Computed values

| crystal | symmetry | system | expt. | functional | result |
|---|---|---|---|---|---|
| ZnO (zinc oxide) | - | -2.4% biaxial strain in the (0001) plane | - | DFT-PBEsol | lowest q = 0 optical phonon frequency ν_opt (minus sign if imaginary) 82.25 cm⁻¹ |
| InGa2Al3N6 | P31m | - | - | DFT-PBE | lowest q = 0 optical phonon frequency ν_opt (minus sign if imaginary) 155.1 cm⁻¹; mean high-frequency relative permittivity 5.466; mean long-wavelength refractive index 2.338; birefringence (n_e − n_o) 0.047 |
| Fe2P-type barium chloride | - | -0.5% uniaxial strain along [11-20] | - | DFT-PBEsol | lowest q = 0 optical phonon frequency ν_opt (minus sign if imaginary) 42.02 cm⁻¹ |
| InAlN2 | P3m1, #156 | +0.75% uniaxial strain along [1-100] | - | DFT-PBEsol | lowest q = 0 optical phonon frequency ν_opt (minus sign if imaginary) 142.8 cm⁻¹ |
| tetradymite-type Sb2SeTe2 | R-3m | - | - | PBE+D3(BJ) | lowest q = 0 optical phonon frequency ν_opt (minus sign if imaginary) 49.41 cm⁻¹ |
| orthorhombic Ca2Si | Pnma | +1.8% shear strain between [100] and [010] | - | DFT-r2SCAN | lowest q = 0 optical phonon frequency ν_opt (minus sign if imaginary) 93.17 cm⁻¹ |
| Al2NP | R3m, #160 | +2% biaxial strain in the (0001) plane | - | PET-OMat-S+D3(BJ) (machine-learned potential) | lowest q = 0 optical phonon frequency ν_opt (minus sign if imaginary) 141.7 cm⁻¹ |
| Ag2GeO3 (silver metagermanate) | Pmmn, #59 | - | - | DFT-r2SCAN | lowest q = 0 optical phonon frequency ν_opt (minus sign if imaginary) 40.17 cm⁻¹ |
| HgZnSTe | R3m, #160 | at 6 GPa | - | PET-MAD-S 1.6 (machine-learned potential) | lowest q = 0 optical phonon frequency ν_opt (minus sign if imaginary) 31.18 cm⁻¹ |
| fluorite-type nickel disilicide | - | +1.2% uniaxial strain along [001] | - | PET-OMat-S (machine-learned potential) | lowest q = 0 optical phonon frequency ν_opt (minus sign if imaginary) 280.1 cm⁻¹ |
| NaBiTi2O6 | P4mm | +1.5% biaxial strain in the (001) plane | NaBiTi2O6 (alloy, R3c): refractive index 2.321 (film, transmission fringes) | DFT (LDA) | lowest q = 0 optical phonon frequency ν_opt (minus sign if imaginary) 22.21 cm⁻¹; mean high-frequency relative permittivity 6.239; mean long-wavelength refractive index 2.498; birefringence (n_e − n_o) -0.058 |
| HgZn3S4 | Pm, #6 | +3% biaxial strain in the (010) plane, other dimensions held | - | DFT-r2SCAN | lowest q = 0 optical phonon frequency ν_opt (minus sign if imaginary) 35.07 cm⁻¹ |
| In2GaAlSe6 | R3, #146 | - | - | SevenNet-0 (machine-learned potential) | lowest q = 0 optical phonon frequency ν_opt (minus sign if imaginary) 33.80 cm⁻¹ |
| hexagonal-diamond Ge | P63/mmc | +1% uniaxial strain along [11-20], other dimensions held | - | DFT (LDA) | lowest q = 0 optical phonon frequency ν_opt (minus sign if imaginary) 53.53 cm⁻¹ |
| OsGe | P213 | +1.6% biaxial strain in the (111) plane, other dimensions held | - | PET-OMAD-S+D3(BJ) (machine-learned potential) | lowest q = 0 optical phonon frequency ν_opt (minus sign if imaginary) 96.42 cm⁻¹ |
| Sc2AlN3 | P-3m1 | - | - | optB86b-vdW | lowest q = 0 optical phonon frequency ν_opt (minus sign if imaginary) 184.8 cm⁻¹ |
| CdZnAsI | R3m, #160 | - | - | PET-OMAD-S (machine-learned potential) | lowest q = 0 optical phonon frequency ν_opt (minus sign if imaginary) 36.94 cm⁻¹ |
| LiIn | Fd-3m | - | - | PET-OMat-S (machine-learned potential) | lowest q = 0 optical phonon frequency ν_opt (minus sign if imaginary) 113.3 cm⁻¹ |
| GeSi3 | C2/m, #12 | - | - | DFT (LDA) | lowest q = 0 optical phonon frequency ν_opt (minus sign if imaginary) 93.85 cm⁻¹ |
| TiZrS4 | P3m1 | +1.5% uniaxial strain along [11-20] | - | PET-MAD-S 1.6+D3(BJ) (machine-learned potential) | lowest q = 0 optical phonon frequency ν_opt (minus sign if imaginary) 23.68 cm⁻¹ |
| TaZrV2Si4 | Pmm2, #25 | - | - | PET-OMat-S (machine-learned potential) | lowest q = 0 optical phonon frequency ν_opt (minus sign if imaginary) 48.53 cm⁻¹ |
| tetrataenite (FeNi) | - | -1% biaxial strain in the (001) plane | - | AM05 | lowest q = 0 optical phonon frequency ν_opt (minus sign if imaginary) 216.3 cm⁻¹ |
| Mn2CoPd | P4/mmm, #123 | - | - | SevenNet-l3i5 (machine-learned potential) | lowest q = 0 optical phonon frequency ν_opt (minus sign if imaginary) 124.0 cm⁻¹ |
| MoMnHgAl9 | P-6m2, #187 | - | - | MACE-MPA-0 (machine-learned potential) | lowest q = 0 optical phonon frequency ν_opt (minus sign if imaginary) -45.12 cm⁻¹ |
| PaOBr3 (protactinium oxytribromide) | C2/m, #12 | +3.6% shear strain between [100] and [010] | - | rVV10 | lowest q = 0 optical phonon frequency ν_opt (minus sign if imaginary) 28.14 cm⁻¹ |
| SiC | R-3m | +1.6% uniaxial strain along [11-20] | - | GFN1-xTB (tight binding) | lowest q = 0 optical phonon frequency ν_opt (minus sign if imaginary) 201.3 cm⁻¹ |
| PbMg3Se2Te2 | Cm, #8 | - | - | MACE-MPA-0 (machine-learned potential) | lowest q = 0 optical phonon frequency ν_opt (minus sign if imaginary) 25.69 cm⁻¹ |
| In2TeSe | R3m, #160 | - | - | PET-OMAD-S+D3(BJ) (machine-learned potential) | lowest q = 0 optical phonon frequency ν_opt (minus sign if imaginary) 30.61 cm⁻¹ |
| LiAuB2C2 | P-3m1, #164 | - | - | PET-OMat-S (machine-learned potential) | lowest q = 0 optical phonon frequency ν_opt (minus sign if imaginary) 30.55 cm⁻¹ |
| LiIO3 | P63 | - | electronic permittivity 3.61 (in the basal plane, measured optical dielectric tensor), refractive index 1.883 (hexagonal, at 633 nm), size of the birefringence 0.1406 (α, single crystal, at 1060 nm) | DFT-PBE | lowest q = 0 optical phonon frequency ν_opt (minus sign if imaginary) 81.66 cm⁻¹; mean high-frequency relative permittivity 3.639; mean long-wavelength refractive index 1.908; birefringence (n_e − n_o) -0.142 |
| ScInN2 | R-3m, #166 | -0.8% biaxial strain in the (0001) plane | - | DFT-PBEsol | lowest q = 0 optical phonon frequency ν_opt (minus sign if imaginary) 135.8 cm⁻¹; mean high-frequency relative permittivity 9.027 |
| GeHfO4 | P63mc | - | - | MACE-MPA-0 (machine-learned potential) | lowest q = 0 optical phonon frequency ν_opt (minus sign if imaginary) -61.59 cm⁻¹ |